## LiGaTe2 [Pna21]
HSE06 results
calculated bandgap energy: 2.4 eV
experimental value: LiGaTe2 (I-42d): band gap 2.41 eV

## NbSn₂Te₆ [Pc, No. 7]
r²SCAN+rVV10 results
calculated bandgap energy: 0.0 eV

## BaLaCuF7 [P-1]
r2SCAN results
calculated bandgap energy: 1.6 eV

## AgCr₄InSe₈ [F4̄3m, No. 216]
HSE06 results
calculated bandgap energy: 0.7 eV

## AlPO₄ (aluminum phosphate) [I4̄, No. 82]
DD-RSH-CAM results
calculated bandgap energy: 9.1 eV
experimental value: AlPO4 (phase not stated): optical gap 8.1 eV

## CaMo₂O₆ [Pnma, No. 62], spin-restricted
r2SCAN results
calculated bandgap energy: 0.0 eV

## CaCd₂Cl₆ [P3̄1m, No. 162]
HSE06 results
calculated bandgap energy: 5.2 eV

## Se₅Sn₂Sr [C2/c, No. 15], spin-restricted
r2SCAN results
calculated bandgap energy: 0.6 eV